Within DFT-PBE, Cd5Se2Te3 in R3m is found to have a formation energy of -0.50 eV/atom.
Be5Sc in P6/mmm was studied in DFT-r2SCAN (remark: doubtful: it includes the strain energy of another functional's geometry), where its formation energy equals -0.22 eV/atom.
Within DFT (LDA), Cu6Al5 in C2/c (remark: doubtful: it includes the strain energy of another functional's geometry) is found to have a formation energy of -0.11 eV/atom.
monoclinic TiPtNi2Si4 in Pm was studied in revTPSS (remark: doubtful: it includes the strain energy of another functional's geometry), where its formation energy equals -0.49 eV/atom.
hexagonal V6AlSiC4 in P-6m2 was studied in DFT-PBEsol, where its formation energy equals -0.60 eV/atom.
Within PET-OMat-S (machine-learned potential), tetragonal GeSi2N4 in I-42d is found to have a formation energy of -0.73 eV/atom.
orthorhombic LaTaO4 in Pmn21 was studied in DFT-PBE (remark: doubtful: it includes the strain energy of another functional's geometry), where its formation energy equals -3.10 eV/atom.
tetragonal ordered CdSe0.5Te0.5 in P4/mmm was studied in DFT-r2SCAN, where its formation energy equals -0.48 eV/atom.
Hg2SeS in P-4m2 was studied in DFT-r2SCAN (remark: doubtful), where its formation energy equals -0.21 eV/atom.
orthorhombic Na2ZnGe in Cmcm was studied in DFT-PBE, where its formation energy equals -0.15 eV/atom.
ThCdSe3 in Cmcm was studied in DFT-r2SCAN (remark: doubtful: it includes the strain energy of another functional's geometry), where its formation energy equals -1.48 eV/atom.
cubic Y2Zr2O7 in Fd-3m was studied in SevenNet-0 (machine-learned potential), where its formation energy equals -3.44 eV/atom. Experiment gives Y2Zr2O7 (Fm-3m) a formation enthalpy of -985.18 kcal/mol (298 K).
tetragonal Hf3SnS8 in I-42m was studied in DFT (LDA) (remark: doubtful: it includes the strain energy of another functional's geometry), where its formation energy equals -1.27 eV/atom.
Within DFT-PBE, B2 CoSi is found to have a formation energy of -0.37 eV/atom. In experiments on CoSi (P213), the formation enthalpy is -100.42 kJ/mol.
rhombohedral LaSc2SbO6 in R32 was studied in DFT-r2SCAN (remark: doubtful: it includes the strain energy of another functional's geometry), where its formation energy equals -3.11 eV/atom.
monoclinic Sn4GeSi7 in Cm was studied in DFT-PBEsol, where its formation energy equals 0.16 eV/atom.
Within PBE+D3(BJ), willemite-II Si3N4 in I-43d (remark: doubtful: it includes the strain energy of another functional's geometry) is found to have a formation energy of -1.13 eV/atom. Experiment gives Si3N4 (P63) a formation enthalpy of -828 kJ/mol (powder, 298.15 K, fluorine combustion calorimetry).
Within DFT-PBEsol, hexagonal VBC in P-6m2 is found to have a formation energy of -0.20 eV/atom.
Within DFT (LDA), hexagonal Na6CTe in P-6m2 (remark: doubtful: it includes the strain energy of another functional's geometry) is found to have a formation energy of 0.26 eV/atom.
cubic Au3Mg in Pm-3m was studied in DFT (LDA), where its formation energy equals -0.42 eV/atom.
Within rev-vdW-DF2, tetragonal SnCdSe2 in P4mm is found to have a formation energy of -0.25 eV/atom.
trigonal In5AlN6 in P3m1 was studied in PET-OMAD-S+D3(BJ) (machine-learned potential), where its formation energy equals -0.26 eV/atom.
Within LAK, tetragonal Ba2WTeO8 in I-4 is found to have a formation energy of -2.50 eV/atom.
cubic ZrMg3 in Pm-3m was studied in DFT-PBE, where its formation energy equals 0.04 eV/atom.
tetragonal Y2PN in P4/mmm was studied in PW91, where its formation energy equals -1.41 eV/atom.
Pt4SiGe3 in Pm was studied in TPSS (remark: doubtful: it includes the strain energy of another functional's geometry), where its formation energy equals -0.50 eV/atom.
Within PBE+U, rhombohedral LiSr3VO6 in R-3c is found to have a formation energy of -2.88 eV/atom.
Within DFT-PBE, GeFeH2 in Cmmm is found to have a formation energy of 0.52 eV/atom.
Within AM05, tetragonal SnMgO2 in P4/nmm is found to have a formation energy of -1.69 eV/atom.
orthorhombic ordered Si0.5Sn0.5 in Imm2 was studied in LAK (remark: doubtful: it includes the strain energy of another functional's geometry), where its formation energy equals 0.21 eV/atom.
ZrGeSiO6 in P2 was studied in SevenNet-l3i5 (machine-learned potential), where its formation energy equals -2.49 eV/atom.
Within DFT-PBEsol, monoclinic ScLuAl2Se6 in P21/c is found to have a formation energy of -1.14 eV/atom.